Simulation summary

HSE06 predicts that PbCdSTe (space group R3m) (P = 1.5 GPa) has a mean atomic volume of 26.4 Å³ per atom. PET-OMat-S+D3(BJ) (machine-learned potential) predicts that Ge2TeS3 (space group C2) (-1% uniaxial strain along [010]) has a mean atomic volume of 25.6 Å³ per atom. MACE-MPA-0 (machine-learned potential) predicts that Co₂PdPtMn₈ (space group C2/m) has a minimum optical phonon frequency ω_min at the Γ point (imaginary modes negative) of 73.85 cm⁻¹. BEEF-vdW gives YPd₅Al₂ (space group I4/mmm) (P = 15 GPa) a density of states within about 0.2 eV of the Fermi energy of 0.264 states/eV per atom. HISS gives C₁₀H₈Cl₂F₂N₂Pt (space group P1̄) (P = 1 GPa) an electron effective mass of 2.33 m_e. HSE06@PBE predicts that hexagonal lithium iodate (+1% [0001] uniaxial strain) has a calculated Eg^dir of 4.934 eV. GGA-PBEsol gives BaBiSbB₂O₇ (space group R3) a mean atomic volume of 14.0 Å³ per atom. AK13 gives ordered AuInTe₁.₅S₀.₅ (space group C2) a hole effective mass (harmonic mean over directions) of 0.300 m_e. r²SCAN gives HfZr₆In (space group Amm2) (-0.8% [001] uniaxial strain) a mean atomic volume of 22.8 Å³ per atom. GGA-PBEsol gives MoFeIrSi (space group R3m) a density of states within about 0.4 eV of the Fermi energy of 0.888 states/eV per atom and a largest atomic spin magnetic moment of 2.341 μB. HSE06 gives NbAg5Zn4 (space group P4/mmm) a calculated Eg of 0.00 eV. GGA-PBEsol gives Pb₄MgS₅ (space group I4) an E_form of -0.70 eV per atom. HSE06+D3(BJ) predicts that W2VSe4Te2 (space group P3m1) has a largest atomic spin magnetic moment of 1.444 μB. HSE06 gives cesium hexafluoromanganate(IV) (Cs₂MnF₆) (space group P3̄m1) (under biaxial strain of +2% in the (0001) plane, other dimensions fixed) a calculated Eg of 5.45 eV. LDA gives CaCoF₅ (space group C2/m) a calculated Eg of 0.00 eV. HSE06 gives iron antimonate (FeSbO₄) (space group I4₁md) (under biaxial strain of +2.4% in the (001) plane, other dimensions fixed) a calculated Eg of 2.75 eV. r²SCAN predicts that Ga₆AlAs₆Sb (space group R3m) ((112̄0) biaxial strain, ε = -1.5%) has a cell parameter along the c axis of 68.53 Å, a mass density of 5.219 g/cm3, an average distance from each atom to its closest neighbor of 2.439 Å, a smallest first-neighbour distance of gallium of 2.418 Å, a maximum distance from Ga to its first-shell neighbors of 2.613 Å and a strain along the (112̄0) plane normal of 0.862 %. HSE06 gives KNiO6I (space group P312) (+2.4% uniaxial strain along [0001]) a cell parameter along the c axis of 6.266 Å, a mass density of 4.044 g/cm3, an average distance from each atom to its closest neighbor of 1.967 Å, a smallest first-neighbour distance of oxygen of 1.863 Å and a mean lateral strain ε_lat of -0.167 %. PET-OMAD-S (machine-learned potential) gives AgAuZnGeTe₄ (space group I4̄) a compression modulus of 50 GPa. SCAN predicts that Mg₅PdIn₂ (space group I4/mmm) (remark: doubtful) has a density of states within about 0.2 eV of the Fermi energy of 0.311 states/eV per atom. HSE06 predicts that NaYSSe (space group R3m) (+1.5% shear strain between [0001] and [1-100]) has an average distance from each atom to its closest neighbor of 2.816 Å, a smallest first-neighbour distance of sulfur of 2.748 Å and a maximum distance from S to its first-shell neighbors of 2.982 Å. r2SCAN+SOC gives PbSi₇C₃Ge₅ (space group R3m) a density of states within about 0.4 eV of the Fermi energy of 0.087 states/eV per atom. MEAM (force field) predicts that D024 TiPt3 (space group P63/mmc) (-1% biaxial strain in the (0001) plane) has a mean atomic volume of 15.2 Å³ per atom. Experimentally, unstrained TiPt3 (P-3m1) has a volume of 14.61 Å³/atom (diffraction). HSEsol gives IrGe (space group P6₃/mmc) a mean atomic volume of 15.7 Å³ per atom. When IrGe (Pnma) is measured, the volume is 15.37 Å³/atom (diffraction). GGA-PBEsol predicts that Pd₁₂Sn₃Sb (space group Fmm2) has a calculated Eg of 0.00 eV. GGA-PBEsol predicts that MoRuCo2 (space group I4/mmm) has a mean atomic volume of 12.1 Å³ per atom. r²SCAN predicts that ordered Cd₀.₆Hg₀.₄Se₀.₂Te₀.₈ (space group R3m) (remark: doubtful: the gap is so narrow that the bands may be inverted) has an electron effective mass of 0.03 m_e. MACE-MPA-0 (machine-learned potential) predicts that Ti₃MoCo₂Si₃ (space group Amm2) ((001) biaxial strain, ε = +2%) has a mean atomic volume of 14.0 Å³ per atom. PET-MAD-S 1.6 (machine-learned potential) gives Mg₂Ge₂BiSb₃ (space group C2) a mean atomic volume of 32.1 Å³ per atom. vdW-DF-cx gives TlNiRhCl₆ (space group P3̄1m) a net magnetization of 0.22 Bohr magnetons per atom. SevenNet-0 (machine-learned potential) gives ScCuOTe (space group R-3m) a minimum optical phonon frequency ω_min at the Γ point (imaginary modes negative) of 60.34 cm⁻¹. r²SCAN predicts that silica (SiO₂) (space group Ia3̄d) ((111) biaxial strain, ε = -0.75%) has a mean atomic volume of 17.1 Å³ per atom. In experiments on unstrained SiO2 (P3121), the volume is 12.56 Å³/atom (diffraction).